compound & symmetry & functional & remark & result & observed \\
\hline
tetragonal hafnium zirconium nitride (HfZr$_2$N$_4$) & I$\bar{4}$2d & HSE06 & - & calculated minimum direct energy gap 1.64 eV; calculated band gap with SOC 1.59 eV & - \\
Zn4TeSe3 & P-43m & HSE06+D3 & - & calculated minimum direct energy gap 2.17 eV; calculated band gap with SOC 1.97 eV; density 5.54 g/cm3; decomposition energy ΔE$_d$ (compound minus competing phases) 19 meV per atom & - \\
cubic perovskite lead zirconate & - & B3LYP & - & calculated minimum direct energy gap 3.93 eV; density 7.84 g/cm3; decomposition energy ΔE$_d$ (compound minus competing phases) 106 meV per atom & density 7.9826 g/cm³ (cubic perovskite, 520 K, X-ray density from lattice constant) \\
monoclinic copper zinc indium sulfide (Cu$_2$ZnIn$_2$S$_5$) & Cm & HSE06 & - & calculated minimum direct energy gap 1.16 eV; calculated band gap with SOC 1.16 eV & - \\
LaSiTe3 & R-3 & HSE06 & - & calculated minimum direct energy gap 1.74 eV; calculated band gap with SOC 1.53 eV & - \\
tetragonal copper magnesium indium sulfide (Cu$_2$MgIn$_2$S$_5$) & I$\bar{4}$2d & HSE06 & - & calculated minimum direct energy gap 1.60 eV; calculated band gap with SOC 1.59 eV & - \\
trigonal neodymium oxyselenide (Nd$_2$O$_2$Se) & P$\bar{3}$m1 & HSE06 & 4f levels left out & calculated minimum direct energy gap 3.64 eV & - \\
orthorhombic AsO$_5$P & P2$_1$2$_1$2$_1$ & HSE06 & - & calculated minimum direct energy gap 4.50 eV; calculated band gap with SOC 4.50 eV; density 3.91 g/cm3; decomposition energy ΔE$_d$ (compound minus competing phases) -64 meV per atom & - \\
SrPt4P6 & C2/c & HSE06 & - & calculated minimum direct energy gap 0.96 eV; calculated band gap with SOC 0.84 eV & - \\
åkermanite-type Ba$_2$Ge$_2$MnO$_7$ & - & r²SCAN+U & - & calculated minimum direct energy gap 2.64 eV & - \\
Ag3CuS2 & I41/a & HSE06 & - & calculated minimum direct energy gap 1.91 eV; calculated band gap with SOC 1.89 eV; density 6.28 g/cm3; decomposition energy ΔE$_d$ (compound minus competing phases) 15 meV per atom & Ag3CuS2 (jalpaite, I41/amd): band gap 1.05 eV (298 K, direct), density 6.76 g/cm³; Ag3CuS2 (room-temperature tetragonal, I41/amd): band gap 1.05 eV (powder, 300 K, diffuse reflectance) \\
PbSn(BO3)2 & R-3 & HSE06 & - & calculated minimum direct energy gap 5.52 eV & - \\